[DFT (r2SCAN)] Fe2O3 [#206] (remark: doubtful): Hill shear modulus = 77.49 GPa, E_VRH = 205.7 GPa, C11 = 302.1 GPa, C12 = 146.4 GPa, C44 = 77.25 GPa, Hill-averaged Poisson ratio = 0.327; vs expt.: Fe2O3 (R-3c): Young's modulus = 228 GPa (298 K); Fe2O3 (hematite, R-3c): Poisson's ratio = 0.28 (isotropic polycrystalline average); Fe2O3 (trigonal, R-3c): shear modulus = 93 GPa (293 K, polycrystal average from single-crystal data)
[SevenNet-l3i5 (machine-learned potential)] Ba2ZrTaO6 [#225]: Hill shear modulus = 72.55 GPa, E_VRH = 188.4 GPa, C11 = 286.2 GPa, C12 = 90.39 GPa, C44 = 59.27 GPa, Hill-averaged Poisson ratio = 0.298